{"compound": "CuBiSCl2", "space_group": "Cmcm", "system": "Sn substituting for Bi, 16.7% Sn", "method": "PBE+D3(BJ)", "cell parameter a [Å]": 4.000, "b-axis lattice constant [Å]": 12.39, "lattice parameter c [Å]": 8.530, "average distance from the dopant site to its 8 nearest neighbors [Å]": 2.980, "change in cell volume per atom [%]": -0.518}
{"compound": "Ta₂Sc₅LuO₁₄", "space_group": "C2", "method": "DFT (PBE)", "computed energy band gap [eV]": 3.44}
{"compound": "Al₃Ga₂NP₄", "space_group": "Cm", "system": "(010) slab, t_film = 5.6 Å", "method": "HSE06@PBE", "computed energy band gap [eV]": 1.48}
{"compound": "half-Heusler BiPtGd", "method": "HSE06 hybrid DFT", "net magnetization [μ_B/atom]": 2.35, "experiment": "saturation moment per atom = 2.167 μB (single crystal, in a saturating field, 1.4 K, high-field magnetisation)"}
{"compound": "ordered Hf₀.₅Ti₀.₅Si₂", "space_group": "Amm2", "method": "PET-OMat-S (machine-learned potential)", "formation energy from the elements [eV atom⁻¹]": -0.55}
{"compound": "Al₂CS", "space_group": "R3m", "system": "(112̄0) slab, t_film = 3.4 Å", "method": "DFT (PBEsol)", "electron affinity χ [eV]": 3.05}
{"compound": "antifluorite Na₂S", "space_group": "Fm3̄m", "system": "(111) slab, t_film = 15.1 Å", "method": "LAK", "remark": "doubtful: it includes the strain energy of another functional's geometry", "surface formation energy [J/m2]": 0.33}
{"compound": "MgCaSi", "space_group": "Pnma", "system": "substitutional tantalum on the calcium site, site fraction 1/8", "method": "DFT (PBE)", "remark": "doubtful: the moment doesn't fit the electron count, so bands are partly filled on this k-mesh", "net magnetic moment of the simulation cell (spin only) [μ_B]": 0.866, "highest spin moment of any atom [μ_B]": 0.586}
{"compound": "Co₃Ge₂", "space_group": "P6̄m2", "method": "DFT-LDA", "net magnetization [μ_B/atom]": 0.44}
{"compound": "ZnNiLa", "space_group": "P6̄2m", "method": "DFT (PBE)", "cell volume per atom [Å^3/atom]": 20.1}
{"compound": "Si-II", "system": "(110) slab, t_film = 6.7 Å", "method": "WC", "near-Fermi-level density of states (DOS, window half-width ≈ 0.2 eV) [states/eV per atom]": 0.443}
{"compound": "Nb4InC3", "space_group": "P63/mmc", "method": "revTPSS", "near-Fermi-level density of states (DOS, window half-width ≈ 0.4 eV) [states/eV per atom]": 0.273}
{"compound": "CdPbTe₂", "space_group": "R3̄m", "system": "neutral lead self-interstitial, 28-atom supercell", "method": "DFT (PBEsol)", "maximum host-atom displacement Δr_max [Å]": 2.758}
{"compound": "HfVO4", "space_group": "Pmn21", "method": "DFT (PBE)", "highest spin moment of any atom [μ_B]": 1.042}
{"compound": "NbLaO₄", "space_group": "I4₁/a", "system": "(001) slab, t_film = 5.8 Å", "method": "MACE-MPA-0 (machine-learned potential)", "surface formation energy [J/m2]": 0.65}
{"compound": "AgLiCl₂", "space_group": "R3m", "system": "substitutional selenium on the chlorine site (next to 1 Ag and 3 Li), site fraction 1/14", "method": "DFT (PBEsol)", "cell parameter a [Å]": 4.005, "lattice parameter c [Å]": 19.70, "average distance from the dopant site to its 4 nearest neighbors [Å]": 2.518, "change in cell volume per atom [%]": 0.452}
{"compound": "Sn3Ge4Si2C", "space_group": "Cm", "method": "DFT (PBE)", "volumetric mass density [g/cm3]": 5.037, "avg. NN distance rNN [Å]": 2.367, "cell parameter a [Å]": 13.28, "b-axis lattice constant [Å]": 4.061, "lattice parameter c [Å]": 9.971, "conventional unit-cell parameter β [deg]": 118.7}
{"compound": "Ni₂HfSi₂", "space_group": "I4/mmm", "system": "(100) slab, t_film = 5.6 Å", "method": "DFT (PBE)", "work function φ [eV]": 4.71}
{"compound": "SnCuAg₂", "space_group": "Pmn2₁", "system": "(100) slab, t_film = 9.2 Å", "method": "r2SCAN meta-GGA", "near-Fermi-level density of states (DOS, window half-width ≈ 0.2 eV) [states/eV per atom]": 0.229}
{"compound": "CaFCl", "space_group": "P63/mmc", "system": "(11-20) surface, 7.8 Å film", "method": "HSE06@PBE", "valence band maximum below the vacuum level [eV]": 8.29}
{"compound": "ScTlS₂", "space_group": "P6₃/mmc", "system": "substitutional tin on the scandium site, +1% (0001) epitaxial strain, dopant fraction 1/8", "method": "DFT-LDA", "remark": "doubtful: the moment doesn't fit the electron count, so bands are partly filled on this k-mesh", "net magnetic moment of the simulation cell (spin only) [μ_B]": 0.593, "highest spin moment of any atom [μ_B]": 0.138}
{"compound": "SnZnSb₂", "space_group": "I4̄2d", "system": "(110) slab, t_film = 4.4 Å", "method": "optB88-vdW", "remark": "doubtful: it includes the strain energy of another functional's geometry", "surface formation energy [J/m2]": 0.53}
{"compound": "4H hexagonal Ag", "method": "DFT (PBE)", "cell parameter a [Å]": 2.922, "lattice parameter c [Å]": 9.675, "volumetric mass density [g/cm3]": 10.02, "avg. NN distance rNN [Å]": 2.922, "shortest interatomic distance [Å]": 2.922, "experiment": "a = 2.886, c = 10 Å (diffraction); Ag (cubic close-packed, Fm-3m): density = 10.5 g/cm³"}
{"compound": "Al3PAs2", "space_group": "P3m1", "system": "(11-20) surface, 5.9 Å film", "method": "HSE03", "computed minimum direct band gap [eV]": 0.854}
{"compound": "Co₂P", "space_group": "I4/mmm", "system": "neutral vacant phosphorus site, biaxially strained by +1.5% in the (001) plane, cell of 24 atoms", "method": "r2SCAN+rVV10", "remark": "doubtful", "near-Fermi-level density of states (DOS, window half-width ≈ 0.4 eV) [states/eV per atom]": 0.763, "spin polarisation near the Fermi level [%]": -39.18}
{"compound": "PbAs₂Se₂Te₂", "space_group": "R3̄m", "system": "atomically thin sheet, 2-layer", "method": "rVV10", "computed minimum direct band gap [eV]": 0.477}
{"compound": "FeNiI4", "space_group": "P21/m", "system": "sheet, 1 layer", "method": "r2SCAN meta-GGA", "valence band maximum below the vacuum level [eV]": 5.45}
{"compound": "TiLiO₂", "space_group": "P4/mmm", "system": "substitutional nitrogen on the oxygen site (next to 4 Li and 2 Ti), site fraction 1/16", "method": "DFT (PBE)", "cell parameter a [Å]": 2.977, "lattice parameter c [Å]": 3.966, "average distance from the dopant site to its 6 nearest neighbors [Å]": 2.037, "change in cell volume per atom [%]": 0.210}
{"compound": "Si₄CGe₃", "space_group": "Pm", "system": "substitutional sulfur on the carbon site (site 2 of 2), site fraction 1/4", "method": "r2SCAN meta-GGA", "remark": "doubtful", "net magnetic moment of the simulation cell (spin only) [μ_B]": 0.402, "highest spin moment of any atom [μ_B]": 0.044}
{"compound": "PtSTe", "space_group": "P-3m1", "system": "Sb substituting for Te, 1 in 8", "method": "rev-vdW-DF2", "substitutional energy [eV]": 0.07}
{"compound": "ZrTi₃CrN₅", "space_group": "I4mm", "system": "(110) slab, t_film = 4.3 Å", "method": "DFT (PBEsol)", "surface formation energy [J/m2]": 1.41}
{"compound": "Zr₃HfC₃N", "space_group": "Amm2", "method": "optB88-vdW", "formation energy from the elements [eV atom⁻¹]": -1.37}